r²SCAN+rVV10 gives ZrCl4 in P2/c a high-frequency edge of the phonon DOS of 432 cm-1, a highest zone-centre LO frequency of 432 cm-1, an average phonon frequency ⟨ω⟩ of 177 cm-1, a Debye temperature from the mean lattice vibrational frequency of 340 K, a largest phonon DOS gap of 48 cm-1 and a vibrational zero-point energy of 33.0 meV atom⁻¹.
DFT (r2SCAN) gives BaAg2GaF8 in P-1 (remark: may be too low, without LO-TO splitting) a high-frequency edge of the phonon DOS of 544 cm-1.
r²SCAN+U gives MnHfO4 in P2/c a high-frequency edge of the phonon DOS of 786 cm-1, an average phonon frequency ⟨ω⟩ of 400 cm-1, a Debye temperature from the mean lattice vibrational frequency of 767 K, a largest phonon DOS gap of 0 cm-1, a vibrational zero-point energy of 74.3 meV atom⁻¹ and a mass-specific isochoric heat capacity at 298 K of 0.364 J g⁻¹ K⁻¹.
DFT (r2SCAN) predicts that SrAlB3O7 in Cmme has a high-frequency edge of the phonon DOS of 1384 cm-1, a highest zone-centre LO frequency of 1383 cm-1, an average phonon frequency ⟨ω⟩ of 593 cm-1, a Debye temperature from the mean lattice vibrational frequency of 1138 K, a largest phonon DOS gap of 10 cm-1 and a vibrational zero-point energy of 110.3 meV atom⁻¹.
DFT (r2SCAN) gives Li4CaB2O6 in Pnnm, orthorhombic a high-frequency edge of the phonon DOS of 1394 cm-1, an average phonon frequency ⟨ω⟩ of 504 cm-1, a Debye temperature from the mean lattice vibrational frequency of 967 K, a largest phonon DOS gap of 277 cm-1, a vibrational zero-point energy of 93.8 meV atom⁻¹ and a mass-specific isochoric heat capacity at 298 K of 1.13 J g⁻¹ K⁻¹.
DFT (r2SCAN) predicts that Pb2O(SO4) in C2/m has a high-frequency edge of the phonon DOS of 1169 cm-1, a highest zone-centre LO frequency of 1167 cm-1, an average phonon frequency ⟨ω⟩ of 379 cm-1, a Debye temperature from the mean lattice vibrational frequency of 727 K, a largest phonon DOS gap of 361 cm-1 and a vibrational zero-point energy of 70.4 meV atom⁻¹.
DFT (r2SCAN) predicts that rock-salt CaS has a high-frequency edge of the phonon DOS of 350 cm-1, a highest zone-centre LO frequency of 350 cm-1, an average phonon frequency ⟨ω⟩ of 201 cm-1, a Debye temperature from the mean lattice vibrational frequency of 386 K, a largest phonon DOS gap of 0 cm-1 and a vibrational zero-point energy of 37.5 meV atom⁻¹. Experiment gives it a zone-centre LO phonon of 342 cm⁻¹.
DFT (r2SCAN) predicts that Zr4GaN3 in P63/mmc, hexagonal has a high-frequency edge of the phonon DOS of 544 cm-1, an average phonon frequency ⟨ω⟩ of 297 cm-1, a Debye temperature from the mean lattice vibrational frequency of 570 K, a largest phonon DOS gap of 166 cm-1, a vibrational zero-point energy of 55.2 meV atom⁻¹ and a mass-specific isochoric heat capacity at 298 K of 0.345 J g⁻¹ K⁻¹.
r²SCAN+U gives W2O4(PO4) in P212121 (remark: has imaginary modes; may be too low, without LO-TO splitting) a high-frequency edge of the phonon DOS of 1124 cm-1.
DFT (r2SCAN) predicts that VCuAgO4 in Pnma, orthorhombic has a high-frequency edge of the phonon DOS of 911 cm-1, a highest zone-centre LO frequency of 911 cm-1, an average phonon frequency ⟨ω⟩ of 333 cm-1, a Debye temperature from the mean lattice vibrational frequency of 638 K, a largest phonon DOS gap of 179 cm-1 and a vibrational zero-point energy of 61.9 meV atom⁻¹. As measured, it has a Debye temperature of 342 K (orthorhombic, powder, calorimetric, relaxation calorimetry).
DFT (r2SCAN) gives CdCu2 Laves phase in P63/mmc, hexagonal a high-frequency edge of the phonon DOS of 285 cm-1, an average phonon frequency ⟨ω⟩ of 134 cm-1, a Debye temperature from the mean lattice vibrational frequency of 258 K, a largest phonon DOS gap of 0 cm-1, a vibrational zero-point energy of 25.0 meV atom⁻¹ and a mass-specific isochoric heat capacity at 298 K of 0.300 J g⁻¹ K⁻¹.
r²SCAN+rVV10 predicts that GaMnCu2Te4 in I-42m, tetragonal has a high-frequency edge of the phonon DOS of 215 cm-1, an average phonon frequency ⟨ω⟩ of 130 cm-1, a Debye temperature from the mean lattice vibrational frequency of 250 K, a largest phonon DOS gap of 13 cm-1, a vibrational zero-point energy of 24.2 meV atom⁻¹ and a mass-specific isochoric heat capacity at 298 K of 0.252 J g⁻¹ K⁻¹.
r²SCAN+U gives FeSrSbO5 in C2/c, monoclinic a high-frequency edge of the phonon DOS of 816 cm-1, an average phonon frequency ⟨ω⟩ of 356 cm-1, a Debye temperature from the mean lattice vibrational frequency of 683 K, a largest phonon DOS gap of 58 cm-1, a vibrational zero-point energy of 66.2 meV atom⁻¹ and a mass-specific isochoric heat capacity at 298 K of 0.442 J g⁻¹ K⁻¹.
r²SCAN+U gives Cr2Ni3O8 in C2221, orthorhombic (remark: may be too low, without LO-TO splitting) a high-frequency edge of the phonon DOS of 887 cm-1.
r²SCAN+U gives Mg2CoNb2O8 in C2/c a high-frequency edge of the phonon DOS of 861 cm-1, an average phonon frequency ⟨ω⟩ of 381 cm-1, a Debye temperature from the mean lattice vibrational frequency of 731 K, a largest phonon DOS gap of 0 cm-1, a vibrational zero-point energy of 70.9 meV atom⁻¹ and a mass-specific isochoric heat capacity at 298 K of 0.574 J g⁻¹ K⁻¹.
r²SCAN+U+rVV10 gives AuTiF6 in P-1 a high-frequency edge of the phonon DOS of 748 cm-1, a highest zone-centre LO frequency of 748 cm-1, an average phonon frequency ⟨ω⟩ of 274 cm-1, a Debye temperature from the mean lattice vibrational frequency of 525 K, a largest phonon DOS gap of 0 cm-1 and a vibrational zero-point energy of 50.9 meV atom⁻¹.
DFT (r2SCAN) predicts that SrZnF5 in C2/c (remark: has imaginary modes; may be too low, without LO-TO splitting) has a high-frequency edge of the phonon DOS of 592 cm-1.
DFT (r2SCAN) gives Y2O2Se in P-3m1, trigonal a high-frequency edge of the phonon DOS of 572 cm-1, a highest zone-centre LO frequency of 571 cm-1, an average phonon frequency ⟨ω⟩ of 264 cm-1, a Debye temperature from the mean lattice vibrational frequency of 506 K, a largest phonon DOS gap of 19 cm-1 and a vibrational zero-point energy of 49.0 meV atom⁻¹.
DFT (r2SCAN) predicts that CaGeIrO6 in P-31c, trigonal has a high-frequency edge of the phonon DOS of 731 cm-1, an average phonon frequency ⟨ω⟩ of 389 cm-1, a Debye temperature from the mean lattice vibrational frequency of 745 K, a largest phonon DOS gap of 59 cm-1, a vibrational zero-point energy of 72.3 meV atom⁻¹ and a mass-specific isochoric heat capacity at 298 K of 0.411 J g⁻¹ K⁻¹.
r²SCAN+rVV10 gives InYBa2S5 in Cmc21, orthorhombic a high-frequency edge of the phonon DOS of 359 cm-1, a highest zone-centre LO frequency of 359 cm-1, an average phonon frequency ⟨ω⟩ of 172 cm-1, a Debye temperature from the mean lattice vibrational frequency of 329 K, a largest phonon DOS gap of 7 cm-1 and a vibrational zero-point energy of 31.9 meV atom⁻¹.
r²SCAN+U predicts that Fe2CuSr3O8 in Pmm2, orthorhombic (remark: may be too low, without LO-TO splitting) has a high-frequency edge of the phonon DOS of 611 cm-1.
DFT (r2SCAN) gives CaTi2O5 in Pmmn a high-frequency edge of the phonon DOS of 969 cm-1, a highest zone-centre LO frequency of 969 cm-1, an average phonon frequency ⟨ω⟩ of 387 cm-1, a Debye temperature from the mean lattice vibrational frequency of 742 K, a largest phonon DOS gap of 32 cm-1 and a vibrational zero-point energy of 71.9 meV atom⁻¹.
r²SCAN+rVV10 predicts that ordered In0.5Al0.5Sb in I-42d, tetragonal has a high-frequency edge of the phonon DOS of 320 cm-1, a highest zone-centre LO frequency of 320 cm-1, an average phonon frequency ⟨ω⟩ of 159 cm-1, a Debye temperature from the mean lattice vibrational frequency of 304 K, a largest phonon DOS gap of 109 cm-1 and a vibrational zero-point energy of 29.5 meV atom⁻¹.
r²SCAN+rVV10 predicts that Ga2GeTe in I-42d, tetragonal has a high-frequency edge of the phonon DOS of 299 cm-1, a highest zone-centre LO frequency of 299 cm-1, an average phonon frequency ⟨ω⟩ of 153 cm-1, a Debye temperature from the mean lattice vibrational frequency of 294 K, a largest phonon DOS gap of 0 cm-1 and a vibrational zero-point energy of 28.5 meV atom⁻¹.